Calculated properties

At the GGA-PBE level, a zinc atom occupying a silicon lattice site (ZnSi) (next to 2 Co, 3 Ni, 1 Pt and 2 Si) in Co1 Ni2 Pt1 Si4 [P21/m, No. 11] (6.25% Zn) shows a density of states within about 0.4 eV of the Fermi energy of 0.300 states/eV per atom.

At the SevenNet-l3i5 (machine-learned potential) level, Al4 In1 Lu3 O12 [R3, No. 146] shows a bulk modulus B_0 of 154 GPa.

According to r²SCAN, C1 Hf2 N1 [P-1, No. 2] has a lattice constant a of 3.244 Å, a b of 5.612 Å and a length of lattice vector c of 5.616 Å.

At the PET-OMat-S (machine-learned potential) level, As1 Co1 Ni1 P1 [Pmm2, No. 25] shows a formation energy from the elements of -0.35 eV/atom.

According to MACE-MPA-0+D3(BJ) (machine-learned potential), a 2D form of antimony trisulfide [R-3m, No. 166] (3 layers) has a cleavage energy of 0.32 J/m^2.

At the HSE03 level, the (10-10) facet of WZ aluminum arsenide (3.5 Å film) shows a calculated E_g (direct) of 2.997 eV. Measurements on bulk AlAs (cubic, F-43m) find a smallest direct gap of 2.95 eV.

At the r2SCAN+SOC level, the (110) facet of B1 F4 In1 Te1 [F-43m, No. 216] (13.6 Å film) (remark: doubtful: the cells may differ in a second way, such as a distortion that only some of them made, so their differences needn't come from the stated change) shows a density of states within about 0.2 eV of the Fermi energy of 0.120 states/eV per atom.

At the rigid-ion Morse (force field) level, rutile titanium dioxide shows a cell volume per atom of 10.5 Å^3/atom. When it is measured, the volume is 10.41 Å³/atom (diffraction).

At the DFT-LDA level, As1 In3 P2 [I4/mmm, No. 139] (remark: doubtful: it includes the strain energy of another functional's geometry) shows a formation energy from the elements of -0.04 eV/atom.

At the MS2 level, the (100) facet of niobium diphosphide [C2/m, No. 12] (15.4 Å film) (remark: doubtful: it includes the strain energy of another functional's geometry) shows a γ_surf of 2.40 J/m^2.

According to GGA-PBEsol, the (001) surface of PdTe2 [Pa-3] (6.6 Å film) has a calculated band-gap energy of 0.19 eV. Experimentally, bulk PdTe2 (C6, P-3m1) has a band gap of 0 eV (a metal, no gap).

At the PET-OMat-S (machine-learned potential) level, NbW [Pm-3m] shows a cell volume per atom of 17.1 Å^3/atom.

At the GGA-PBE level, a niobium atom occupying a silicon lattice site (NbSi) in ahrensite (iron orthosilicate) (1 in 4) (remark: doubtful: it includes the strain energy of another functional's geometry) shows a ΔE_sub of 0.19 eV.

At the PBE+D3(BJ) level, ordered AlTe0.25Se0.5S0.25 [P3m1, No. 156] (under +0.75% of biaxial strain in the (0001) plane (on the ordered crystal's own axes)) shows a lattice constant a of 3.799 Å and a length of lattice vector c of 16.23 Å.

At the WC level, the (11-20) facet of C1 In2 O1 [R3m, No. 160] (7.4 Å film) shows an IP of 4.75 eV.

According to PET-OMAD-S (machine-learned potential), Cu2 Ti1 [Cmcm, No. 63] has a formation energy from the elements of -0.12 eV/atom.